[r2SCAN+rVV10] NbVMo2 (P4/mmm): density of states within about 0.2 eV of the Fermi level = 0.661 states/eV per atom, mean Fermi velocity = 6.834 10⁵ m/s
[r2SCAN] trigonal Sn2TiO4 (P-3m1): lowest optical phonon at the zone centre (negative if imaginary) = -220.1 cm⁻¹
[PBEsol] cubic MgNbZn2 (Fm-3m): resistivity at 300 K = 37.7 μΩ cm
[v2-sregTM] rhombohedral Na2TaBiO6 (R3), at 8 GPa: computed band gap = 2.06 eV
[r2SCAN] orthorhombic PdCd (Pnma): density of states within about 0.2 eV of the Fermi level = 0.376 states/eV per atom
[PET-MAD-S 1.6+D3(BJ) (machine-learned potential)] triclinic Au4S4I3Br (P1): volume = 27.9 Å³/atom
[BLYP] rhombohedral HfSeH2 (R3m), -1.5% biaxial strain in the (0001) plane: energy relative to the unstrained cell = 5.052 meV/atom, mean in-plane stress, positive in tension = -4.197 GPa
[HSE06] monoclinic SrZnIn (C2/m): computed band gap = 0.00 eV
[PET-OMat-S (machine-learned potential)] wurtzite CdTe (P63mc), -0.75% biaxial strain in the (11-20) plane: volume = 36.1 Å³/atom [expt.: unstrained CdTe (F-43m): volume 34.01 Å³/atom (diffraction)]
[MVS] rhombohedral Y2Se3 (R-3c): hole mass (harmonic mean over directions) = 0.562 m_e
[r2SCAN+D4] cubic KBaSb (F-43m) (remark: doubtful): electron effective mass = 0.25 m_e
[PET-MAD-S 1.6 (machine-learned potential)] hexagonal BaGeAs (P-6m2): bulk modulus = 44 GPa
[PBEsol] tetragonal GeSi (I4/mmm): density of states within about 0.4 eV of the Fermi level = 0.460 states/eV per atom, Drude plasma energy (mean over directions) = 11.57 eV, Drude plasma energy (in the basal plane) = 11.56 eV, Drude plasma energy (along c) = 11.58 eV, resistivity times mean free path, ρλ (mean over directions) = 5.382 10⁻¹⁶ Ω m², resistivity times mean free path, ρλ (in the basal plane) = 5.368 10⁻¹⁶ Ω m²
[AM05] rhombohedral IrGe (R-3m): formation energy = -0.09 eV/atom [expt.: IrGe (Pnma): formation enthalpy -66.2 kJ/mol (by direct synthesis calorimetry)]
[PBEsol] monoclinic YScInN3 (P2/m) (remark: doubtful): electron effective mass = 0.46 m_e
[BLYP] tetragonal Ag2NiSn (P4/mmm): formation energy = 0.24 eV/atom
[PET-OMAD-S (machine-learned potential)] orthorhombic Cd4SnTe5 (Immm): lowest optical phonon at the zone centre (negative if imaginary) = 33.35 cm⁻¹
[PBEsol] orthorhombic Ni3S (Cmcm), +4.5% biaxial strain in the (001) plane: volume = 11.3 Å³/atom
[r2SCAN] trigonal ZnWF6 (P312) (remark: doubtful: a missing or small moment may come from starting with too little spin, or none): formation energy = -2.43 eV/atom
[HSE06] orthorhombic FrNa4Br5 (Immm): electron effective mass = 0.34 m_e
[HSE06] MgIn2Se2Te2 (P1): computed smallest direct gap = 1.926 eV
[PBEsol] tetragonal NbAu4 (I4/m): bulk modulus = 190 GPa
[rVV10] trigonal Hf3S2Se3Te (P3m1), -0.8% biaxial strain in the (0001) plane: volume = 25.3 Å³/atom
[HSE06] monoclinic Pb2SeTe (C2/m): volume = 31.9 Å³/atom